Simulation summary

crystal  symmetry  case  experiment  functional  remark  result
Fe2In3  P-3m1  -  -  HSE06 hybrid DFT  -  calculated band gap 0.00 eV
tetragonal Li2Be2PBi  P4mm  -  -  DFT (PBEsol)  doubtful: two programs disagree under PBEsol  lattice thermal conductivity along the c axis at 300 K 2.180 W/(m K)
orthorhombic Nb2TiSb  Ama2  -  -  DFT (PBEsol)  -  energy of formation -0.37 eV/atom
Mg5Co  P4/mmm  -  -  DFT (PBEsol)  -  lowest optical phonon at the zone centre (negative if imaginary) 87.79 cm⁻¹; resistivity from phonons at 300 K (in the basal plane) 7.085 μΩ cm; resistivity from phonons at 300 K (along c) 6.683 μΩ cm; electron-phonon coupling constant λ 0.184; electrons' mean free path at 300 K 19.18 nm
cubic Ba3SiO5  P-43m  -  -  AM05  doubtful  hole mass (harmonic mean over directions) 0.946 m_e
orthorhombic HfSi  Cmcm  -  -  HSE06 hybrid DFT  doubtful  mean Fermi velocity 6.338 10⁵ m/s
tetragonal Bi2LaO4I  P4/mmm  -  a = 4.001, c = 9.656 Å (diffraction)  r2SCAN meta-GGA  -  lattice constant a 4.011 Å; lattice constant c 9.775 Å; density 7.895 g/cm³; mean distance to the nearest neighbour 2.471 Å
tetragonal Zn2RhY3  P4/mmm  -  -  r2SCAN meta-GGA  -  density of states within about 0.2 eV of the Fermi level 0.628 states/eV per atom; Drude plasma energy (mean over directions) 4.505 eV; Drude plasma energy (in the basal plane) 4.964 eV; Drude plasma energy (along c) 3.406 eV; resistivity times mean free path, ρλ (mean over directions) 12.93 10⁻¹⁶ Ω m²; resistivity times mean free path, ρλ (in the basal plane) 10.93 10⁻¹⁶ Ω m²
monoclinic Li3H3I2ClBr3  Cm  -  -  DFT (PBEsol)  -  calculated band gap 3.70 eV
rhombohedral Cd4SSe2Te  R3m  -  -  MACE-MPA-0 (machine-learned potential)  -  shear modulus (Hill average) 13.35 GPa; Young's modulus (Hill average) 35.99 GPa; elastic constant C11 61.19 GPa; elastic constant C12 29.54 GPa; elastic constant C13 26.29 GPa; elastic constant C33 67.81 GPa
trigonal InPbCsCl6  P312  -  -  DFT-LDA  -  calculated smallest direct gap 3.465 eV
tetragonal MnSi2  I4/mcm  -  -  PET-OMat-S (machine-learned potential)  without LO-TO splitting  top optical phonon 416 cm-1
orthorhombic Co6Ga2TiSc3  Immm  -  -  HSE06 hybrid DFT  -  density of states within about 0.4 eV of the Fermi level 0.394 states/eV per atom
rhombohedral Cu3AsSe3S  R3m  at 2 GPa  -  HSE06 hybrid DFT  -  calculated band gap 0.00 eV
monoclinic AgY2F8  C2/m  -  -  PET-MAD-S 1.6 (machine-learned potential)  -  lowest optical phonon at the zone centre (negative if imaginary) 62.08 cm⁻¹
monoclinic Li3SbSeS3  Cm  -  -  vdW-DF3-opt2  -  energy of mixing from Li3SbS4 and Li3SbSe4 in the I-42m structure 1.106 meV/atom